Simulation summary

According to rVV10, Fe4 V5 W1 in P4/mmm, #123 has a longitudinal wave speed c_L in a polycrystal of 5.920 km/s, a transverse wave speed c_T in a polycrystalline solid of 2.842 km/s and a Debye temperature from elastic wave velocities of 407.9 K. According to LAK, B19 TiPt in Pmma, #51 has a density of states within about 0.2 eV of the Fermi energy of 0.833 states/eV per atom and an average electron speed at the Fermi level of 3.613 10⁵ m/s. According to HISS, Au1 Pt9 Sn2 in P4/mmm, #123 has a V/N of 15.8 A^3/atom. According to DFT-PBEsol, As1 Ba2 Cd2 F2 Sb1 in P4mm, #99 (in the Ba2Zn2AsSbF2 lattice) has an average nearest-neighbor distance ⟨d_NN⟩ of 2.677 angstrom and a ⟨d⟩ from the Cd site to its 8 NNs of 2.918 angstrom. According to DFT-PBEsol, C1 Cr2 O4 Ti2 Zr1 in Imm2, #44 has a net magnetization of 0.37 μB per atom. According to DFT-PBEsol, CaTcF6 in P312 has an a-axis length of 5.215 angstrom, a unit-cell parameter c of 5.002 angstrom, a mass density of 3.551 g/cm3, an average nearest-neighbor distance ⟨d_NN⟩ of 1.973 angstrom and a minimum distance from Tc to any other atom of 1.932 angstrom. At the DFT-PBEsol level, Pt6ZnSb in P4/mmm (+2.4% biaxial strain in the (001) plane, other dimensions held) shows a density of states within about 0.2 eV of the Fermi energy of 0.582 states/eV per atom, an E_strain of 26.04 meV atom⁻¹ and a ⟨σ_∥⟩ (tension positive) of 10.56 GPa. At the DFT-r2SCAN level, Ge1 Pd5 in Cmme, #67 shows a mass density of 11.30 g/cm3, an average nearest-neighbor distance ⟨d_NN⟩ of 2.683 angstrom, an a-axis length of 5.619 angstrom, a lattice constant b of 7.367 angstrom, a unit-cell parameter c of 8.583 angstrom and a ⟨d⟩ from the Ge site to its 12 NNs of 2.751 angstrom. At the DFT (LDA) level, ScAg5As in P4/mmm (+1% biaxial strain in the (001) plane) shows a density of states within about 0.2 eV of the Fermi energy of 0.539 states/eV per atom, an E_strain of 0.652 meV atom⁻¹ and a ⟨σ_∥⟩ (tension positive) of 0.661 GPa. At the PBEsol+D3(BJ) level, C5H3I2N in Fmm2, #42 shows a V/N of 14.6 A^3/atom. In experiments on it, the volume is 16.30 Å³/atom (148 K, diffraction). According to PET-OMAD-S (machine-learned potential), Bi1 Cd1 K1 Na1 Sb1 Zn1 in P3m1, #156 has a bulk modulus of 23 GPa. At the DFT-PBEsol level, CsPbI3 in Cmcm (-0.8% biaxial strain in the (001) plane) shows a strong-absorption edge at α = 10 × 10⁴ cm⁻¹ of 2.476 eV, a reflectance at 589 nm of 23.34 %, a RI at 589 nm of 2.870, an extinction coefficient κ (λ = 589 nm) of 0.002, a RI at 193 nm of 1.820 and an extinction coefficient κ (λ = 193 nm) of 1.240. Experimentally, unstrained CsPbI3 (phase not stated) has a refractive index of 2.46 (at 435 nm). At the r2SCAN+D3(BJ) level, HfTiSnS6 in Cm shows a ΔE_f of -1.31 eV per atom. According to DFT-r2SCAN, Au3Cu7 in C2/m has a V/N of 13.4 A^3/atom. According to DFT-r2SCAN, Ca4 Co3 Ir3 Pb2 in R-3m, #166 (+1% isotropic strain within the (0001) plane) has a V/N of 19.9 A^3/atom. According to DFT-r2SCAN, In4 Lu1 Pt2 Y1 in Amm2, #38 has a density of states within about 0.2 eV of the Fermi energy of 0.361 states/eV per atom. At the DFT (LDA) level, C14H12N2Se4 in P-1, #2 shows a density of states within about 0.4 eV of the Fermi energy of 0.107 states/eV per atom. According to DFT (LDA), Al2 As3 Ga4 P3 in Pm, #6 has a hole effective mass (harmonic mean over directions) of 0.171 mₑ. At the DFT-r2SCAN level, Sc3FeSn in Pm-3m shows a V/N of 21.8 A^3/atom. According to SevenNet-0 (machine-learned potential), ZrCoGe2 in P4/nmm has a G_H of 41.34 GPa, a Young's modulus E in the Hill approximation of 109.0 GPa, an elastic tensor component C11 of 144.9 GPa, an elastic tensor component C12 of 101.7 GPa, an elastic tensor component C13 of 67.67 GPa and an elastic tensor component C33 of 142.7 GPa. According to MACE-MPA-0 (machine-learned potential), Ge1 Pb1 Pt5 in P4/mmm, #123 has a V/N of 17.2 A^3/atom. According to LAK, ordered PbGe0.25Si1.75 in P3m1, #156 has a density of states within about 0.4 eV of the Fermi energy of 0.313 states/eV per atom. At the DFT-HSE06 level, ordered Sr2Zn0.5Cd0.5Sn2OS6 in P-4, #81 shows a V/N of 25.7 A^3/atom. According to DFT-PBEsol, CuFeO2 (cuprous ferrite) in P63/mmc, #194 (up-up-down-down spin configuration) has an average nearest-neighbor distance ⟨d_NN⟩ of 1.864 angstrom. According to r2SCAN0, Na2O in Fd-3m has a computed band-gap energy of 3.14 eV. At the PET-OMat-S (machine-learned potential) level, Co1 Cu3 Hf4 in Pmm2, #25 shows a min. optical phonon freq. at Γ (imag. as negative) of 45.62 cm^-1. At the DFT-HSE06 level, As2 Se4 Sn1 Te1 in P1, #1 shows a computed band-gap energy of 1.43 eV. According to DFT-PBEsol, Co4 Ni3 Ru1 in C2/m, #12 has a net magnetization of 1.07 μB per atom. According to DFT-PBEsol, Bi2 Na2 O2 S1 Se1 in Cm, #8 (remark: doubtful: it relaxed to a cell whose proportions differ from the given one's by over 8%) has an electron effective mass of 0.24 mₑ. At the DFT-r2SCAN level, Hf3 O1 Si1 in Cmcm, #63 shows a density of states within about 0.2 eV of the Fermi energy of 0.257 states/eV per atom. According to DFT-PBEsol, Rh1 S1 Si1 in P21/c, #14 has a density of states within about 0.4 eV of the Fermi energy of 0.178 states/eV per atom. According to rev-vdW-DF2, Cu1 Ga3 Y2 Zn4 in P-4m2, #115 (+2% isotropic strain within the (100) plane) has a computed band-gap energy of 0.00 eV.